First-principles data

crystal & space group & observed & method & remark & net magnetic moment μ [μB per atom] \\
\hline
hcp erbium & - & saturation moment per atom = 9.1 μB (low-temperature saturation magnetization) & optB88-vdW & 4f moments left out & 0.00 \\
A15 Cr$_3$Ir & - & - & LDA & - & 0.00 \\
half-Heusler TiNiSb & - & - & BEEF-vdW & - & 0.00 \\
alpha-manganese sulfide & - & - & OFR2 & in its own antiferromagnetic order & 0.00 \\
corundum-type vanadium sesquioxide & R-3c, No. 167 & - & PBE0 & in its own antiferromagnetic order & 0.00 \\
C14 Laves phase NbFe$_2$ & P6$_3$/mmc, No. 194 & - & rev-vdW-DF2 & - & 0.14 \\
Heusler Ni2HfAl & Fm-3m & - & r2SCAN-L & - & 0.00 \\
LiEuPSe$_4$ & Ama2, No. 40 & - & BLYP & it relaxed far from the starting structure; in its own antiferromagnetic order & 0.00 \\
cesium tetrachlorocuprate & Pnma, No. 62 & Cs2CuCl4 (I4/mmm): saturation moment per atom = 0.1457 μB (along c, 2 K, magnetometry) & r2SCAN+rVV10 & - & 0.07 \\
awaruite (FeNi$_3$) & - & saturation moment per atom = 1.2 μB (Cu3Au type, ordered, approximate) & vdW-DF-cx & - & 1.19 \\
L12 TaRh$_3$ & - & - & RPBE & - & 0.00 \\
C16 Zr$_2$Ni & - & - & r2SCAN & - & 0.00 \\
NiWO4 & P2/c & - & rev-vdW-DF2 & in its own antiferromagnetic order & 0.00 \\
LiYbW$_2$O$_8$ & P2/c, No. 13 & - & r2SCAN+D3 & - & 0.08 \\
CeSi & Pnma & saturation moment per atom = 0.875 μB (orthorhombic FeB-type, single crystal) & revPBE+D3 & - & 0.34 \\
XA-type Fe$_2$CoSi & - & saturation moment per atom = 1.3 μB (polycrystal, 1.8 K, SQUID magnetometry) & PBE & - & 1.24 \\
Sc$_5$Pb$_3$ & P6$_3$/mcm, No. 193 & - & revPBE+D3 & - & 0.00 \\
perovskite YTiO$_3$ & - & saturation moment per atom = 0.166 μB (single crystal) & optB86b-vdW & - & 0.20 \\
skutterudite EuOs$_4$Sb$_{12}$ & - & saturation moment per atom = 0.3529 μB (1.8 K, magnetisation) & PBE0 & in its own antiferromagnetic order & 0.00 \\
3R-cuprous ferrite & - & saturation moment per atom = 1.25 μB (delafossite, rhombohedral, powder, in a saturating field, 8 K, pulsed-field magnetization) & revPBE+D3 & in its own antiferromagnetic order & 0.00 \\
pyrochlore KOs$_2$O$_6$ & - & - & AM05 & - & 0.00 \\
spinel ZnCr$_2$Se$_4$ & - & saturation moment per atom = 0.8571 μB (spinel, 2 K, magnetisation) & LDA & in its own antiferromagnetic order & 0.00 \\
L12 Fe$_3$Pt & Pm-3m, No. 221 & saturation moment per atom = 2.24 μB (Cu3Au type, 0 K, ordered state) & vdW-DF-cx & - & 2.08 \\
V$_2$GeC & P6$_3$/mmc, No. 194 & - & SCAN & - & 0.00 \\